DFT results

crystal, space group, case, theory, remark, result, expt.
NbVF6, I4/mmm, +2% biaxial strain in the (110) plane, DFT (PBEsol), -, magnetic moment per atom 0.0 μB per atom, -
Zr3Si3N8, R3, -, PET-OMat-S (machine-learned potential), without LO-TO splitting, ω_max(Γ) 890 1/cm, -
CrPt4AuP, "P4/mmm, tetragonal", -, HSE06 hybrid DFT, doubtful: the result may have an error that comes from the set-up or the analysis, lowest optical phonon frequency at Γ (imaginary shown as negative) -178.2 1/cm, -
Cu2HgSnSeS2Te, "Cm, monoclinic", -, PBEsol+D3(BJ), -, density of states N(E) averaged over approximately E_F ± 0.2 eV 0.077 states/eV per atom, -
tetrafluorogermane (GeF4), "I-43m, cubic", at 1 GPa, HSE06+D3, -, optical absorption threshold at 10 per micron 8.497 eV; reflectivity R(λ = 589 nm) 2.156 %; refractive index at a wavelength of 589 nm 1.344; imaginary part of the refractive index at 589 nm 0.000; refractive index at a wavelength of 193 nm 1.418; imaginary part of the refractive index at 193 nm 0.000, -
Ir2PbGa2, "P63/mmc, hexagonal", -, vdW-DF3-opt1, -, volume 19 Å^3/atom, -
CaS2C2O6F6, R-3, -1.2% biaxial strain in the (0001) plane, r²SCAN+D3(BJ), "doubtful: the pseudopotential, basis or grid may have caused an error", unit-cell edge length a 5.177 Å; cell parameter along the c axis 31.39 Å; density ρ 2.313 g/cm³, unstrained CaS2C2O6F6 (R-3): a = 5.605 Å (synchrotron X-ray powder diffraction)
RbYIn2Br6, R3, -, r²SCAN+rVV10, -, hole effective mass (harmonic mean over directions) 1.427 m_0, -
PbZnS2, "I-42d, tetragonal", -, DFT (PBEsol), doubtful, average electron effective mass 0.44 m_0, -
Pt2Cd2SeTe3, "I4/mmm, tetragonal", -, PET-MAD-S 1.6 (machine-learned potential), -, lowest optical phonon frequency at Γ (imaginary shown as negative) -62.34 1/cm, -
Ce2Ru2Al2C, "C2/m, monoclinic", "ε_[100] = -0.5%, uniaxial", DFT (PBEsol), -, unit-cell edge length a 10.71 Å; unit cell dimension b 4.251 Å; cell parameter along the c axis 7.076 Å; density ρ 7.151 g/cm³; average nearest-neighbor distance 2.274 Å; minimum distance from Al to its nearest neighbors 2.459 Å, -
Ti5In11, "P4mm, tetragonal", -, mBEEF, -, calculated electronic band gap 0.0 eV, -
SrRu2O6, "P-31m, trigonal", -, optB88-vdW, -, calculated electronic band gap 0.0 eV, "band gap = 0.4 eV (single crystal, 10 K, Ru L3 RIXS)"
Rb2CdGeSe4, "I-4, tetragonal", -, TPSSh, -, calculated smallest direct gap 2.398 eV; median energy of optical transitions 6.004 eV, -
ordered In0.5Al0.5Se, "I-42d, tetragonal", -, PET-OMAD-S (machine-learned potential), -, volume 27 Å^3/atom, -
C3H5AuFAs, P21/m, -, SevenNet-l3i5+D3(BJ) (machine-learned potential), without LO-TO splitting, ω_max(Γ) 3129 1/cm, -